C4H10N3O5P (P-1): calculated and measured properties

### Volume
| source | value | notes |
|---|---|---|
| lab | 9.71 Å³/atom | 293 K, diffraction |
| r2SCAN+rVV10 | 9.13 Å³/atom | calculated |